At the r2SCAN+D4 level, Li2O4SbTl in I-42m, tetragonal (remark: without LO-TO splitting) shows a highest-frequency Γ mode without LO–TO splitting of 706 1/cm. At the Tersoff (force field) level, zinc-blende AsGa in F-43m, cubic (under +2.25% shear between [110] and [001]) (remark: without LO-TO splitting) shows a highest-frequency Γ mode without LO–TO splitting of 350 1/cm. When unstrained AsGa (F-43m) is measured, the highest zone-centre phonon is 269 cm⁻¹ (far-infrared ellipsometry). According to PET-OMAD-S (machine-learned potential), Cd4O8SiSn in F-43m, cubic (remark: without LO-TO splitting) has a highest-frequency Γ mode without LO–TO splitting of 743 1/cm. According to rVV10, W2P3 in P63/mmc (remark: without LO-TO splitting) has a highest-frequency Γ mode without LO–TO splitting of 378 1/cm. According to DFT-r2SCAN, Cd3SnS2Te2 in P3m1 (at 6 GPa) (remark: without LO-TO splitting) has a highest-frequency Γ mode without LO–TO splitting of 296 1/cm. According to DFT-PBEsol, ruarsite (AsRuS) in P2_1/c, monoclinic (remark: without LO-TO splitting) has a highest-frequency Γ mode without LO–TO splitting of 460 1/cm. According to DFT-r2SCAN, BaMnGe in P4/nmm (at 2 GPa) (remark: doubtful: it relaxed to a cell whose proportions differ from the given one's by over 8%; without LO-TO splitting) has a highest-frequency Γ mode without LO–TO splitting of 220 1/cm. According to DFT-r2SCAN, HfLi2O6W in R-3, rhombohedral (remark: without LO-TO splitting) has a highest-frequency Γ mode without LO–TO splitting of 903 1/cm. According to DFT-PBEsol, CuS7SnY3 in P6_3, hexagonal ((0001) biaxial strain, ε∥ = +3%, ε⊥ = 0) (remark: without LO-TO splitting) has a highest-frequency Γ mode without LO–TO splitting of 375 1/cm. According to DFT-r2SCAN, Co2GeS4 in I-42m (remark: without LO-TO splitting) has a highest-frequency Γ mode without LO–TO splitting of 373 1/cm. At the DFT-r2SCAN level, Ag3As2O8Sc in C2/m, monoclinic (external pressure of 2 GPa) (remark: without LO-TO splitting) shows a highest-frequency Γ mode without LO–TO splitting of 862 1/cm. According to DFT-r2SCAN, O6PdY2Zn in R-3, rhombohedral (remark: without LO-TO splitting) has a highest-frequency Γ mode without LO–TO splitting of 643 1/cm.